AuRhS2 [R-3m, #166] by PBEsol+DMFT -> largest persistent d-electron local moment in the paramagnet 0.000 μB, largest instantaneous d-shell magnetic moment 1.163 μB
BaRuAsO6 [P312] by MACE-MPA-0 (machine-learned potential) (remark: not the ground state) -> atomic volume 15.0 A^3/atom
N3OZr4 [Cmmm, #65] by HSE03+SOC -> atomic volume 11.9 A^3/atom
Hg3I2Sb2 [P-1, #2] by r2SCAN+D3(BJ) -> wavenumber of the lowest-lying optical phonon at the Brillouin zone centre (negative if imaginary) 15.81 1/cm
Mn2RuSc2Sn [C2/m, #12] by DFT (r2SCAN) -> average bond length from Mn to its 8 closest atoms 2.828 Å
CuRh3 [P4/mmm, #123] by PET-OMAD-S (machine-learned potential) -> elastic stiffness coefficient c44 153.5 GPa, ν_VRH 0.282, v_L (polycrystal) 5.958 km s⁻¹, v_t (polycrystal) 3.283 km s⁻¹, elastic Debye temperature θ_D 462.9 K
BiH6Li [P312, #149] by DFT (r2SCAN) -> atomic volume 10.8 A^3/atom
cesium metatantalate (CsTaO3) [Cmmm, #65] by SevenNet-0+D3(BJ) (machine-learned potential) -> K_0 138 GPa
Cd2HgO6Zn3 [P3m1, #156] by CAM-B3LYP -> calculated min. direct gap 3.326 eV
Ge5Si3 [Cm, #8] by PET-OMat-S (machine-learned potential) -> wavenumber of the lowest-lying optical phonon at the Brillouin zone centre (negative if imaginary) 69.06 1/cm
Rb2GeF4Br2 [I4/mmm], +2.25% biaxial strain in the (100) plane, other dimensions held by DFT-PBEsol -> wavenumber of the lowest-lying optical phonon at the Brillouin zone centre (negative if imaginary) 41.80 1/cm, average ε_∞ 2.306, static refractive index n(0) averaged over directions 1.519
Ge3LaPt [I4mm, #107] by DFT (LDA) -> formation energy from the elements -0.81 eV atom⁻¹
Hg2Pd3 [C2/m, #12] by DFT-PBEsol -> K_0 155 GPa
AgAsO3 [C2/m, #12] by hybrid DFT (HSE06) -> atomic volume 12.3 A^3/atom [experiment: AgAsO3 (Pca21): volume 13.57 Å³/atom (diffraction)]
Al2SeTe [R3m, #160] by rev-vdW-DF2 -> formation energy from the elements -0.53 eV atom⁻¹
Cd2MgTe5Zn2 [R3m, #160] by DFT-PBEsol -> atomic volume 31.4 A^3/atom
Fe2GaB2 [Cmmm] by r2SCAN+SOC -> DOS near E_F (about ±0.2 eV) 0.191 states/eV per atom, maximum site-projected spin moment 1.611 μB, maximum absolute site-resolved orbital moment m_orb 0.009 μB
RbLiCdTe2 [I-4m2] by PET-OMAD-S (machine-learned potential) -> formation energy from the elements -0.85 eV atom⁻¹
Ga4O7Sr [C2/c, #15] by HSE06+BSE -> index of refraction at 589 nm (excitons included) 1.834
Ti3MoC3N [R3m] by rMS-RPBEl (remark: doubtful: it includes the strain energy of another functional's geometry) -> formation energy from the elements -0.87 eV atom⁻¹
V2TiReS8 [Pmm2] by LAK (remark: doubtful: it includes the strain energy of another functional's geometry) -> formation energy from the elements -0.98 eV atom⁻¹
Cd3Zn4Se7 [R3m] by hybrid DFT (HSE06) -> calculated band gap E_g 1.69 eV
Nb4Ta [I4/m, #87] by DFT (r2SCAN) -> length of lattice vector a 7.387 Å, length of lattice vector c 3.303 Å, ρ_calc 10.18 g/cm3, mean distance to the closest neighbouring atom 2.840 Å, average bond length from Nb to its 8 closest atoms 2.858 Å
rock-salt columbium carbide [Fm-3m, #225], biaxially strained by +2% in the (110) plane by DFT (r2SCAN) -> ρ_calc 7.533 g/cm3, mean distance to the closest neighbouring atom 2.250 Å, shortest C nearest-neighbour distance 2.250 Å, longest C–neighbour distance in the first coordination sphere 2.286 Å, strain perpendicular to the (110) plane -1.234 % [experiment: unstrained NbC (Fm-3m): density 7.6 g/cm³ (given as specific gravity)]